Simulation summary

- In<sub>4</sub>GaAlP<sub>6</sub> in P3m1: hybrid DFT (HSE06) calculated band gap E<sub>g</sub> 1.5 eV
- BiNbO4 in C2, on the lattice of BiVO4: DD-r2SCANH calculated band gap E<sub>g</sub> 5.8 eV [measured: BiNbO4 (Pnna): optical gap = 3.08 eV (at an unstated temperature, by diffuse reflectance, on a polycrystal)]
- Cd7Se6Te in R3m: hybrid DFT (HSE06) calculated band gap E<sub>g</sub> 0.8 eV
- LaNaS<sub>2</sub> in R3m, same cell size and shape as LaInS<sub>2</sub>: SCAN0 calculated band gap E<sub>g</sub> 4.6 eV
- GaAl<sub>3</sub>PAs<sub>3</sub> in Cm, under biaxial strain of -1% in the (010) plane: r2SCAN0 calculated band gap E<sub>g</sub> 2.9 eV
- Zr<sub>3</sub>Se<sub>2</sub>S in R32: OFR2 calculated band gap E<sub>g</sub> 0.0 eV
- Au<sub>3</sub>As in Pm-3m: PBEsol+D3(BJ) calculated band gap E<sub>g</sub> 0.3 eV
- CrB-type NbB, under biaxial strain of +1.6% in the (001) plane: DFT-PBEsol calculated band gap E<sub>g</sub> 0.0 eV [measured: unstrained NbB (Cmcm): band gap = 0 eV (a metal, no gap)]
- rutile MgF<sub>2</sub> in P4<sub>2</sub>/mnm: GW (G0W0 from PBE) calculated band gap E<sub>g</sub> 11.4 eV [measured: band gap = 12.4 eV (reflectance)]
- SnPb5C2 in I-4: HSE12s calculated band gap E<sub>g</sub> 0.0 eV
- Cu2InGaS4 in I-4, +1.5% uniaxial strain along [110], other dimensions held: DFT (r2SCAN) calculated band gap E<sub>g</sub> 0.7 eV
- Zn6S5Te in Cm: hybrid DFT (HSE06) calculated band gap E<sub>g</sub> 1.8 eV
- AlCl3 in R-3: r2SCAN+D3(BJ) calculated band gap E<sub>g</sub> 6.1 eV
- Ga<sub>2</sub>B<sub>5</sub>N<sub>6</sub>P in R3m: HSE12s (remark: doubtful) calculated band gap E<sub>g</sub> 0.4 eV
- InAl<sub>2</sub>P<sub>2</sub>Sb in P3m1, under biaxial strain of +2.4% in the (0001) plane: DFT (r2SCAN) (remark: doubtful: the gap is so narrow that the bands may be crossed or inverted) calculated band gap E<sub>g</sub> 0.1 eV
- BaLaFeO<sub>4</sub> in I4mm: DFT-PBEsol calculated band gap E<sub>g</sub> 0.0 eV
- tetragonal Cu<sub>2</sub>CdGeSe<sub>4</sub>, uniaxial [100] strain of -0.8%: DFT (r2SCAN) (remark: doubtful: the gap is so narrow that the bands may be crossed or inverted) calculated band gap E<sub>g</sub> 0.1 eV [measured: unstrained Cu2CdGeSe4 (α, stannite type, I-42m): band gap = 1.2 eV]
- Hf2SnSTe3Se2 in P1: r2SCAN+D3(BJ) calculated band gap E<sub>g</sub> 0.0 eV
- Cd<sub>2</sub>Zn<sub>5</sub>Te<sub>7</sub> in R3m: HSE12s calculated band gap E<sub>g</sub> 1.9 eV
- AgScGeS4 in I-4: hybrid DFT (HSE06) calculated band gap E<sub>g</sub> 2.7 eV
- Ag2CuTaTe4 in P-42m, no. 111, at 3 GPa: r2SCANh calculated band gap E<sub>g</sub> 1.7 eV
- MgZn<sub>3</sub>Se<sub>2</sub>Te<sub>2</sub> in Pm: DD-r2SCANH calculated band gap E<sub>g</sub> 2.2 eV
- FeCN<sub>2</sub> in P-6m2: PBEsol+DMFT calculated band gap E<sub>g</sub> 1.5 eV
- SrAu<sub>2</sub>Al<sub>3</sub> in P6/mmm: MS-B86bl calculated band gap E<sub>g</sub> 0.0 eV